Computed values

Within MACE-MPA-0+D3(BJ) (machine-learned potential), LaSc4InN6 (space group C2/m, No. 12) is found to have an atomic volume of 12.6 A^3/atom.
Within PBEsol, ScGaAlN3 (space group I4mm, No. 107) (-1% biaxial strain in the (001) plane) is found to have an atomic volume of 9.7 A^3/atom.
HfTiNb2C2N2 (space group P3m1, No. 156) (-1% uniaxial strain along [11-20]) was studied in CHGNet 0.3.0 (machine-learned potential), where its atomic volume equals 11.1 A^3/atom.
Within PBEsol, VFe2Co (space group P4/mmm, No. 123) (remark: doubtful) is found to have an atomic volume of 11.1 A^3/atom.
Within PET-OMat-S (machine-learned potential), InGaNAs (space group R3m, No. 160) (+1% biaxial strain in the (11-20) plane) is found to have an atomic volume of 19.6 A^3/atom.
SrPbSn2O6 (space group Amm2) (+1.5% uniaxial strain along [010]) was studied in MACE-MPA-0 (machine-learned potential), where its atomic volume equals 14.0 A^3/atom.
V5B2Si (space group I4/mcm) (+1% uniaxial strain along [001]) was studied in r²SCAN, where its atomic volume equals 11.2 A^3/atom. In the lab, unstrained V5B2Si (I4/mcm) shows a volume of 11.38 Å³/atom (diffraction).
LuLaRu6Sn4 (space group P6/mmm) (at 3 GPa) was studied in r²SCAN (remark: doubtful), where its atomic volume equals 19.3 A^3/atom.
HfZrNb2N4 (space group P2/m, No. 10) was studied in PBEsol, where its atomic volume equals 11.0 A^3/atom.
GaAl2Sb3 (space group I-4m2, No. 119) was studied in PET-OMAD-S (machine-learned potential), where its atomic volume equals 28.9 A^3/atom.
Within PBE+D3(BJ), InAl3N4 (space group P3m1, No. 156) (at 15 GPa) is found to have an atomic volume of 10.9 A^3/atom.
Within PET-MAD-S 1.6 (machine-learned potential), Al2AsSb (space group P-4m2, No. 115) (+1% uniaxial strain along [110]) is found to have an atomic volume of 26.2 A^3/atom.
InGa3O6 (space group R3, No. 146) (-1.5% uniaxial strain along [0001]) was studied in PET-OMAD-S (machine-learned potential), where its atomic volume equals 10.3 A^3/atom.
Bi2RuAlO6 (space group R-3, No. 148) was studied in PBEsol, where its atomic volume equals 11.5 A^3/atom.
TaW2Mo2C5 (space group P3m1, No. 156) (at 6 GPa) was studied in PBE, where its atomic volume equals 10.5 A^3/atom.
Within PBE, Au5Sb (space group R32, No. 155) is found to have an atomic volume of 19.2 A^3/atom.
CuCo2O4 spinel was studied in PBEsol, where its atomic volume equals 9.2 A^3/atom.
Within PBE, In4P3N (space group P-43m, No. 215) (+1.6% biaxial strain in the (001) plane) is found to have an atomic volume of 23.8 A^3/atom.
MgZnTe2 (space group P1, No. 1) (Cm order with 58% unlike pairs) was studied in PBE, where its atomic volume equals 31.8 A^3/atom.
Within PET-MAD-S 1.6+D3(BJ) (machine-learned potential), Ge3Si3N8 (space group P-6, No. 174) (+1.5% biaxial strain in the (0001) plane) is found to have an atomic volume of 11.5 A^3/atom.
Al7Ga2P3As6 (space group Cm, No. 8) (-1.5% uniaxial strain along [100]) was studied in GFN1-xTB (tight binding), where its atomic volume equals 21.7 A^3/atom.
Within PET-MAD-S 1.6 (machine-learned potential), HgZnSe2 (space group P3m1, No. 156) is found to have an atomic volume of 26.1 A^3/atom.
TaNb2VO10 (space group Amm2, No. 38) (+1% biaxial strain in the (100) plane) was studied in PBEsol, where its atomic volume equals 16.6 A^3/atom.
Within PET-OMat-S (machine-learned potential), GeSi2N4 (space group Pm, No. 6) (-0.5% biaxial strain in the (100) plane) is found to have an atomic volume of 11.2 A^3/atom.